DFT results

ZrS2Br2 (C2/m), +2% biaxial strain in the (001) plane by r2SCAN+D3(BJ) -> energy relative to the unstrained structure 5.519 meV/atom, ⟨σ_∥⟩ (tension positive) 1.631 GPa
wurtzite CdS by optB88-vdW -> volume 25.9 A^3/atom; vs lab value: volume 25.12 Å³/atom (diffraction)
GaAlB2As3P (Pm, #6) by DFT (PBEsol) -> volume 17.4 A^3/atom
Cs2PbBr2At2 (I4/mmm), at 1.5 GPa by HSE06 hybrid DFT -> computed minimum direct band gap 2.473 eV
CdAs2 (I4122, #98) by WC (remark: doubtful: it includes the strain energy of another functional's geometry) -> enthalpy of formation -0.03 eV atom⁻¹; vs lab value: formation enthalpy -23.4 kJ/mol, or -0.08084 eV/atom (emf of a molten-salt cell)
ordered HfZn0.5Cd0.5 (P4/mmm, #123), in the unit cell of Hf2ZnIn by r2SCAN meta-GGA (remark: doubtful: two programs disagree under PBEsol) -> ρ × λ parallel to the c axis 19.38 10⁻¹⁶ Ω m²
BeBr2 (Ibam) by r2SCAN+D3(BJ) -> computed minimum direct band gap 6.124 eV
AgBS2 (I-42d, #122) by r2SCAN+D4 (remark: doubtful) -> directionally averaged hole effective mass (harmonic mean) 0.812 m_e
NbV2C2 (R-3m, #166) by RPA@r2SCAN -> enthalpy of formation -0.55 eV atom⁻¹
CdSbO2F (P21/m), +0.5% biaxial strain in the (100) plane by HSE06+D3(BJ) -> computed minimum direct band gap 3.243 eV, energy relative to the unstrained structure 0.341 meV/atom, ⟨σ_∥⟩ (tension positive) 0.728 GPa
ordered BaAl0.5In1.5O4 (P3, #143) by PBEsol+D3(BJ) (remark: doubtful: the cell and its end members may not have kept one structure) -> mixing enthalpy with respect to P6322 BaAl2O4 and P6322 BaIn2O4 15.28 meV/atom
ordered In0.5Al0.5N (P-4m2, #115), at 6 GPa by DFT (PBEsol) (remark: without LO-TO splitting) -> highest-frequency Γ mode without LO–TO splitting 659 cm^-1
CsLuInF7 (Amm2, #38) by DFT-LDA -> computed minimum direct band gap 4.257 eV
BiNbO4 (Cmc21, #36), ε_[010] = +0.75%, uniaxial by HSE06 hybrid DFT -> volume 14.0 A^3/atom; vs lab value: unstrained BiNbO4 (P-1): volume 13.55 Å³/atom (diffraction)
cubic BaF2, initial symmetry C2/m by DFT (PBEsol) -> enthalpy of formation -3.91 eV atom⁻¹; vs lab value: formation enthalpy -287.9 kcal/mol (298 K)
ZrV3C4 (Pmm2) by PET-OMat-S (machine-learned potential) (remark: doubtful: it relaxed to a cell whose proportions differ from the given one's by over 8%; without LO-TO splitting) -> highest-frequency Γ mode without LO–TO splitting 682 cm^-1